r2SCAN run on Li2HgZnF8 (C2/m) finished: quadrupole coupling size (Zn) = 5.31 MHz, highest NQR line (Zn) = 1.53 MHz
r2SCAN+rVV10 shifted to the HSE06 gap run on K2SrZrTe4 (P2/m, no. 10) finished: theoretical onset above band gap = 0.12 eV, onset of direct absorption at 10 per μm = 2.12 eV, direct absorption at 589 nm = 8.3 per μm, efficiency of an ideal solar cell 0.5 μm thick by direct absorption = 23.1 %
r2SCAN run on K3Ta3Si2O13 (P-62m, no. 189) finished: field gradient Vzz (Ta) = -14.9 ×10²¹ V/m², field gradient's asymmetry (Ta) = 0.07, quadrupole coupling size (Ta) = 1145 MHz, highest NQR line (Ta) = 245 MHz, field gradient Vzz (Si) = 2.79 ×10²¹ V/m², field gradient's asymmetry (Si) = 0.00
r2SCAN+rVV10 run on La6Sb2PSe3 (C2/m, no. 12) finished: interband ε2 (3 eV) = 6.8, interband ε2 (5 eV) = 7.4
r2SCAN run on YCoZn2 (Cmcm, no. 63) finished: formation energy = -0.22 eV per atom
r2SCAN+rVV10 run on C14H19BF2O3 (P-1, no. 2) finished: distance to the next valence band = 0.00 eV
r2SCAN+rVV10 run on AgInCl4 (P-42c, no. 112) finished: band centre from the valence band top (filled shells, Cl 3p) = -2.27 eV
HSE06 run on MgV2O4 (P1, no. 1) finished: sizes of the largest moments within atomic spheres (V) = 1.52 μB [measured: MgV2O4 (tetragonally distorted spinel, I-4m2): ordered moment 0.47 μB (for V, neutron diffraction)]
r2SCAN run on NaLiTiN2 (C2/m, no. 12) finished: mean Bader basin volume (Na) = 9.7 Å³, mean Bader basin volume (Li) = 2.8 Å³, mean Bader basin volume (Ti) = 9.4 Å³, mean Bader basin volume (N) = 20.7 Å³
r2SCAN run on BaZnSnF6 (P3, no. 143) finished: field gradient Vzz (Ba) = -6.40 ×10²¹ V/m², field gradient's asymmetry (Ba) = 0.00, quadrupole coupling size (Ba) = 36.5 MHz, highest NQR line (Ba) = 18.2 MHz, field gradient Vzz (Zn) = 4.95 ×10²¹ V/m², field gradient's asymmetry (Zn) = 0.00
r2SCAN+rVV10 run on BaTi8S16 (P-3m1) finished: field gradient Vzz (Ba) = -15.9 ×10²¹ V/m², field gradient's asymmetry (Ba) = 0.00, quadrupole coupling size (Ba) = 90.7 MHz, highest NQR line (Ba) = 45.4 MHz
r2SCAN+U run on CrGeVO6 (P4_2nm, no. 102) finished: electrons per atom (filled shells, V 3d) = 2.8, band centre from the valence band top (filled shells, V 3d) = -4.49 eV, electrons per atom (filled shells, O 2p) = 4.9, band centre from the valence band top (filled shells, O 2p) = -3.65 eV